Calculated properties

1. tetragonal CuAgAs2N4 [I-4, No. 82]: MACE-MPA-0 (machine-learned potential) formation energy 0.5 eV/atom
2. cubic RbMnC3N3 [Fm-3m, No. 225]: SevenNet-0 (machine-learned potential) lowest optical phonon at the zone centre (negative if imaginary) 24.26 cm⁻¹
3. rhombohedral SrLa2SnO6 [R-3, No. 148]: WC calculated band gap 3.5 eV
4. tetragonal ordered Ba0.8Sr0.2O [I4/m, No. 87]: B3LYP+SOC calculated band gap 3.9 eV
5. cubic UNi4Sn [F-43m, No. 216]: PBEsol lattice constant a 6.945 Å, density 11.73 g/cm³, mean distance to the nearest neighbour 2.591 Å; vs measured: a = 6.984 Å (MgCu4Sn type)
6. W2CrSe4Te2 [P3m1], at 8 GPa: evGW0@r²SCAN calculated band gap 0.6 eV
7. tetragonal K3Cd2F7 [I4/mmm, No. 139], using the K3Zn2F7 cell parameters: r2SCAN mean distance to the nearest neighbour 2.193 Å, mean distance from the Cd site to its 6 nearest neighbours 2.091 Å
8. Ba2CdO3 [I4/mmm]: MS2 hole mass (harmonic mean over directions) 1.046 m_e
9. orthorhombic barium cuprate [Cmmm, No. 65]: r2SCAN volume 15 Å³/atom
10. rhombohedral CaZrN2 [R-3m, No. 166]: r2SCAN volume 13 Å³/atom
11. cubic NaSrTiNbO6 [F-43m, No. 216]: r2SCAN volume 12 Å³/atom
12. tetragonal Pd9Ni2Au [P4/mmm, No. 123], under 12 GPa pressure: PBEsol net magnetic moment 0.3 μB/atom
13. monoclinic Cr2W5 [C2/m, No. 12], biaxially strained by +1.2% in the (010) plane: PBEsol density of states within about 0.2 eV of the Fermi level 0.544 states/eV per atom, energy relative to the unstrained cell 7.189 meV/atom, mean in-plane stress, positive in tension 6.772 GPa
14. tetragonal VRuCoAl [P4mm, No. 99]: PBEsol formation energy -0.5 eV/atom
15. K2CuAuF6 [I4/mmm]: r2SCAN calculated band gap 0.0 eV
16. LuVPO [Pmma]: HSEsol largest spin moment on one atom 2.112 μB
17. GaB4P4Sb [Imm2]: PBEsol density of states within about 0.2 eV of the Fermi level 0.050 states/eV per atom
18. monoclinic BaSrMn4O6 [C2/m, No. 12]: PBEsol mean distance from the Mn site to its 6 nearest neighbours 2.288 Å
19. orthorhombic TiWPt2Al4 [Pmm2, No. 25], biaxially strained by -1% in the (001) plane: r2SCAN density of states within about 0.2 eV of the Fermi level 0.457 states/eV per atom, energy relative to the unstrained cell 2.910 meV/atom, mean in-plane stress, positive in tension -3.116 GPa
20. monoclinic antimony trisulfide [P2_1/m, No. 11]: rev-vdW-DF2 volume 25 Å³/atom; vs measured: Sb2S3 (Pnma): volume 24.30 Å³/atom (diffraction)
21. rhombohedral ZnNiO2 [R3m, No. 160], parallel (FM) spin order: WC net magnetic moment 0.5 μB/atom
22. monoclinic AuSi4As2 [C2/m, No. 12]: r2SCAN formation energy 0.2 eV/atom
23. C6F4S4 [P21/c]: rVV10 volume 15 Å³/atom
24. C12H12N2Te2 [P-1], +1.5% uniaxial strain along [001]: r²SCAN+D3(BJ) lattice constant a 6.747 Å, lattice constant b 7.458 Å, lattice constant c 7.804 Å, density 2.299 g/cm³, mean distance to the nearest neighbour 1.218 Å, shortest distance from N to its first shell of neighbours 1.334 Å